Computed values

Within r2SCAN, CoReW$_{2}$ [No. 131] is found to have an atomic volume of 14.4 Å^3/atom.
Within r2SCAN+U, CoI6 [I41/a] is found to have an atomic volume of 112.5 Å^3/atom.
Within r2SCAN+rVV10, Na3B3OBr [I4/mmm] is found to have an atomic volume of 15.0 Å^3/atom.
IrEuSb [No. 109] was studied in r2SCAN, where its atomic volume equals 25.3 Å^3/atom.
Within r2SCAN+U, NaFeO2 [C2/c] is found to have an atomic volume of 10.4 Å^3/atom. In experiments on NaFeO2 (Pna21), the volume is 13.60 Å³/atom (diffraction).
Within r2SCAN+U, Fe2OCl2 [Fddd] is found to have an atomic volume of 17.0 Å^3/atom.
ZnRh$_{2}$Li [No. 225] was studied in r2SCAN, where its atomic volume equals 12.8 Å^3/atom.
Within r2SCAN, Ca$_{2}$Ge$_{2}$Bi [No. 71] (ISPIN = 1) is found to have an atomic volume of 26.1 Å^3/atom.
Within r2SCAN+rVV10, Al$_{2}$PbTe$_{4}$ [No. 97] is found to have an atomic volume of 32.0 Å^3/atom.
Within r2SCAN, BiAlPd$_{2}$Hf$_{2}$ [No. 122] is found to have an atomic volume of 20.9 Å^3/atom.
Within r2SCAN, DyRhPt6 [Fm-3m] is found to have an atomic volume of 16.0 Å^3/atom.
Within PBE, Sn$_{3}$Pt$_{6}$Mg$_{5}$Sc [No. 156] is found to have an atomic volume of 19.6 Å^3/atom.
Nb$_{3}$LiO$_{6}$ [No. 71] was studied in r2SCAN, where its atomic volume equals 11.7 Å^3/atom.
WTaNaS4 [P2/m, no. 10] (spin-restricted) was studied in r2SCAN, where its atomic volume equals 18.4 Å^3/atom.
Pd$_{3}$NiHg$_{2}$S$_{6}$ [No. 164] was studied in r2SCAN+rVV10, where its atomic volume equals 18.0 Å^3/atom.
Within r2SCAN+rVV10, YPbCl$_{5}$ [No. 15] is found to have an atomic volume of 23.8 Å^3/atom.
GaCa$_{2}$ [No. 225] (ISPIN = 1) was studied in r2SCAN, where its atomic volume equals 32.8 Å^3/atom.
Within HSE06, Ba2LaNbO6 [I4/m] is found to have an atomic volume of 16.0 Å^3/atom. Experiment gives Ba2LaNbO6 (C2/m) a volume of 16.10 Å³/atom (diffraction).
Within r2SCAN+rVV10, LiCsCl$_{2}$ [No. 129] is found to have an atomic volume of 27.7 Å^3/atom.
Mo$_{3}$PbSe$_{3}$ [No. 176] was studied in r2SCAN, where its atomic volume equals 21.4 Å^3/atom.
cubic CsPbF3 [Pm-3m] was studied in r2SCAN+rVV10, where its atomic volume equals 22.1 Å^3/atom. Experiment gives CsPbF3 (Pm-3m) a volume of 21.77 Å³/atom (diffraction).
Within HSEsol, CuRb$_{2}$P$_{3}$S$_{9}$ [No. 1] is found to have an atomic volume of 30.0 Å^3/atom.
ThC$_{6}$ [No. 166] was studied in r2SCAN, where its atomic volume equals 10.9 Å^3/atom.
Within r2SCAN0, cubic MgKCl$_{3}$ is found to have an atomic volume of 24.3 Å^3/atom.